First-principles data

r2SCAN run on RbNa2TaS4 in I-42m finished: atomic volume = 28.2 Å3/atom
r2SCAN+rVV10 run on AgAl2SbTe2 in #119 finished: atomic volume = 29.9 Å3/atom
HSE06 run on Ag2Nb4O11 in #35 finished: atomic volume = 13.1 Å3/atom [experiment: Ag2Nb4O11 (Cc): volume = 12.12 Å³/atom (diffraction)]
r2SCAN run on Ba2SrSi in #129 finished: atomic volume = 44.4 Å3/atom
r2SCAN run on Hf2SiO6 in #149 finished: atomic volume = 10.8 Å3/atom
r2SCAN+rVV10 run on AgInSe2 in #166 finished: atomic volume = 22.2 Å3/atom [experiment: AgInSe2 (I-42d): volume = 27.27 Å³/atom (diffraction)]
r2SCAN run on NaTmHg4Tl2 in Amm2 finished: atomic volume = 24.4 Å3/atom
r2SCAN+D4 run on nitronium nitrate (N2O5) in P63/mmc finished: atomic volume = 11.6 Å3/atom [experiment: volume = 11.89 Å³/atom (diffraction)]
r2SCAN+rVV10 run on PbMoO4 in #125 finished: atomic volume = 14.6 Å3/atom [experiment: PbMoO4 (I41/a): volume = 14.88 Å³/atom (diffraction)]
r2SCAN+rVV10 run on KAcPo2 in #141 finished: atomic volume = 42.0 Å3/atom
r2SCAN+rVV10 run on BaPbO2 in #15 finished: atomic volume = 19.5 Å3/atom
r2SCAN run on AlPS4 in #112 finished: atomic volume = 21.9 Å3/atom [experiment: AlPS4 (P222): volume = 23.99 Å³/atom (diffraction)]